monoclinic Ti2NbCo3 (C2/c, No. 15), substitutional vanadium on the Nb site, substituted fraction x = 1/4 / DFT (PBEsol) / lattice parameter a 7.639 Å / b lattice parameter 11.63 Å / length of lattice vector c 4.029 Å / average bond length at the dopant site (12 nearest neighbors) 2.644 Å / volume change per atom -1.457 %
orthorhombic BaInSb (Pnma, No. 62) / r2SCAN meta-GGA / lattice parameter a 8.445 Å / b lattice parameter 5.235 Å / length of lattice vector c 10.07 Å
tetragonal Fe5GaAl4 (P4/mmm, No. 123) / DFT (PBEsol) / lattice parameter a 2.850 Å / length of lattice vector c 14.21 Å / volumetric mass density 6.573 g/cm3 / average nearest-neighbor distance ⟨dNN⟩ 2.460 Å / shortest nearest-neighbor distance 2.458 Å
MnB2GeO6 (R-3) / r2SCAN meta-GGA / lattice parameter a 4.629 Å / length of lattice vector c 14.81 Å
tetragonal NdCoSi3 (I4mm, No. 107), Ce(Nd) center, substituted fraction x = 1/5 / DFT (PBEsol) / lattice parameter a 4.049 Å / length of lattice vector c 9.515 Å / average bond length at the dopant site (17 nearest neighbors) 3.115 Å / volume change per atom 0.029 %
cubic Mg2Si, Cl(Si) center, substituted fraction x = 1/16 / r2SCAN meta-GGA / lattice parameter a 6.366 Å / volume change per atom 1.328 %
tetragonal Sc3ZrSn2 (P-4m2, No. 115) / r2SCAN meta-GGA / lattice parameter a 4.262 Å / length of lattice vector c 7.845 Å
orthorhombic Ba2Au3AgGa4 (C222, No. 21), Ca(Ba) center, substituted fraction x = 1/6 / DFT (PBEsol) / lattice parameter a 6.428 Å / b lattice parameter 6.473 Å / length of lattice vector c 10.48 Å / average bond length at the dopant site (18 nearest neighbors) 3.488 Å / volume change per atom -1.569 %
KSO4 (P-1) / r2SCAN meta-GGA / lattice parameter a 5.088 Å / b lattice parameter 5.538 Å / length of lattice vector c 7.040 Å [experiment: a = 5.115 Å (single crystal, single-crystal X-ray diffraction, on the paper's own axes)]
zinc-blende HgS, Na(Hg) center, substituted fraction x = 1/16 / r2SCAN meta-GGA / lattice parameter a 5.938 Å / average bond length at the dopant site (4 nearest neighbors) 2.658 Å / volume change per atom -0.016 %
CuNi5Te8 (I-4m2) / r2SCAN meta-GGA / lattice parameter a 7.588 Å / length of lattice vector c 10.73 Å
Y6RuI10 (P-1) / r2SCAN meta-GGA / lattice parameter a 7.717 Å / b lattice parameter 9.599 Å / length of lattice vector c 9.718 Å
orthorhombic Ba2Zn4Ga3Ge (C222, No. 21) / r2SCAN meta-GGA / lattice parameter a 6.342 Å / b lattice parameter 6.344 Å / length of lattice vector c 10.90 Å
monoclinic Na2ZnGeO4 (Pc, No. 7), N(O) center (site 1 of 4), substituted fraction x = 1/16 / HSE06 hybrid DFT / lattice parameter a 5.407 Å / b lattice parameter 5.625 Å / length of lattice vector c 8.914 Å / average bond length at the dopant site (2 nearest neighbors) 1.898 Å / volume change per atom 0.866 %
hexagonal Sr2Pt3Zn6 (P-62m, No. 189) / r2SCAN meta-GGA / lattice parameter a 7.764 Å / length of lattice vector c 4.143 Å / volumetric mass density 8.851 g/cm3 / average nearest-neighbor distance ⟨dNN⟩ 2.671 Å / shortest nearest-neighbor distance 2.523 Å
monoclinic Mg6Cd9BiSe14 (Cm, No. 8) / r2SCAN meta-GGA / lattice parameter a 14.39 Å / b lattice parameter 12.75 Å / length of lattice vector c 10.64 Å